Computed values

We ran r²SCAN+D3 on Sr2Si5N8 (Pmn21) and found that its unit-cell parameter a is 5.689 Å, its b is 6.806 Å and its c lattice constant is 9.305 Å. When β-brass (CuZn) (Pm3̄m, no. 221) is calculated with r²SCAN0, the unit-cell parameter a is 2.931 Å. Experimentally, it has a = 2.95 Å (β' (β-brass), CsCl type, 298 K). When orthorhombic GeN₂Zn is calculated with SCAN, the unit-cell parameter a is 5.446 Å, the b is 6.419 Å and the c lattice constant is 5.187 Å. In the lab, GeN2Zn (Pna21) shows a = 6.44, b = 5.467, c = 5.191 Å (ordered orthorhombic, wurtzite-derived, Pna21 setting, x-ray diffraction, on the paper's own axes). We ran revTPSS on tetragonal InTe₂Tl and found that its unit-cell parameter a is 8.467 Å and its c lattice constant is 7.176 Å. When InTe2Tl (I4/mcm) is measured, a = 8.48, c = 7.189 Å (tetragonal TlSe-type (B37), powder, X-ray diffraction). When L12 FeNi₃ is calculated with optB88-vdW, the unit-cell parameter a is 3.537 Å. Measurements on it find a = 3.552 Å (Cu3Au (L1_2) type, ordered state). When HfMo₂ (Fd3̄m, no. 227) is calculated with HSEsol, the unit-cell parameter a is 7.476 Å. As measured, HfMo2 (Fd-3m) has a = 7.555 Å (η, MgCu2 type). We ran AM05 on cubic FeO₄V₂ and found that its unit-cell parameter a is 8.294 Å. As measured, it has a = 8.47 Å (spinel). We ran optB86b-vdW on ThSi2-type BaGe₂ and found that its unit-cell parameter a is 4.754 Å and its c lattice constant is 14.763 Å. Experiment gives it a = 4.769, c = 14.737 Å. When F₆GdK₃ (P2₁/c, no. 14) is calculated with rVV10, the unit-cell parameter a is 6.335 Å, the b is 6.621 Å, the c lattice constant is 10.852 Å and the unit-cell angle β is 124.03 °. In the lab, it shows a = 6.376, b = 6.592 Å (single crystal, single-crystal X-ray diffraction, on the paper's own axes). We ran DFT-HSE06 on delta-Y2S3 (P21/m) and found that its unit-cell parameter a is 10.180 Å, its b is 4.030 Å, its c lattice constant is 17.588 Å and its unit-cell angle β is 98.62 °. When beta-MgMoO₄ is calculated with LAK, the unit-cell parameter a is 10.298 Å, the b is 9.285 Å, the c lattice constant is 7.031 Å and the unit-cell angle β is 106.99 °. We ran vdW-DF-cx on CsCl-type LaAg (Pm-3m) and found that its unit-cell parameter a is 3.757 Å. Measurements on it find a = 3.814 Å (CsCl type, polycrystal, 298 K, X-ray diffraction). We ran DFT (LDA) on kesterite Cu₂GeS₄Zn (I4̄, no. 82) and found that its unit-cell parameter a is 5.211 Å and its c lattice constant is 10.378 Å. In experiments on it, a = 5.342, c = 10.51 Å (X-ray diffraction). When Ca2Ge (Pnma) is calculated with OFR2, the unit-cell parameter a is 7.598 Å, the b is 4.790 Å and the c lattice constant is 8.952 Å. Experimentally, it has a = 7.734, b = 4.834, c = 9.069 Å (diffraction, on the paper's own axes). When LaTe3 (Cmcm) is calculated with optB88-vdW, the unit-cell parameter a is 4.443 Å, the b is 26.663 Å and the c lattice constant is 4.444 Å. In experiments on it, a = 4.392, b = 26.245, c = 4.417 Å (powder XRD, on the paper's own axes). When perovskite YTiO3 (Pnma) is calculated with r²SCAN+D4, the unit-cell parameter a is 5.697 Å, the b is 7.579 Å and the c lattice constant is 5.293 Å. Measurements on YTiO3 (Pnma) find a = 5.689, b = 7.609, c = 5.335 Å (293 K, diffraction, on the paper's own axes). We ran revPBE+D3 on Tl2Cd2(SO4)3 (P213) (remark: D3 may have made this false) and found that its unit-cell parameter a is 10.575 Å. As measured, it has a = 10.385 Å (langbeinite). When AlCuTe₂ (I4̄2d, no. 122) is calculated with optB88-vdW, the unit-cell parameter a is 6.089 Å and the c lattice constant is 12.099 Å. When AlCuTe2 (I-42d) is measured, a = 5.976, c = 11.8 Å (chalcopyrite, 298 K). We ran B3LYP on monoclinic double perovskite NbO₆Sr₂Yb and found that its unit-cell parameter a is 5.822 Å, its b is 5.885 Å, its c lattice constant is 10.087 Å and its unit-cell angle β is 125.06 °. Experimentally, it has a = 5.79, b = 5.817 Å (295 K, neutron powder diffraction, on the paper's own axes). When pyrite-type RuS2 (Pa-3) is calculated with r²SCANh, the unit-cell parameter a is 5.616 Å. Experimentally, it has a = 5.614 Å (laurite). When Cr₂O₃ (R3̄c, no. 167) is calculated with rev-vdW-DF2, the unit-cell parameter a is 4.900 Å and the c lattice constant is 13.760 Å. Experiment gives Cr2O3 (R-3c) a = 4.954, c = 13.584 Å (hexagonal). We ran PBE+D3 on B2 AlNi (Pm3̄m, no. 221) and found that its unit-cell parameter a is 2.857 Å. When AlNi (Pm-3m) is measured, a = 2.887 Å (B2 (CsCl type), stoichiometric). We ran DFT-PBE on InTe (Fm3̄m, no. 225) and found that its unit-cell parameter a is 6.289 Å. In experiments on InTe (Fm-3m), a = 6.18 Å (cubic rocksalt, 300 K, powder X-ray diffraction). We ran B3LYP on Ni3P (I-4) and found that its unit-cell parameter a is 8.994 Å and its c lattice constant is 4.382 Å. In experiments on Ni3P (I-4), a = 8.94, c = 4.4 Å (Fe3P type).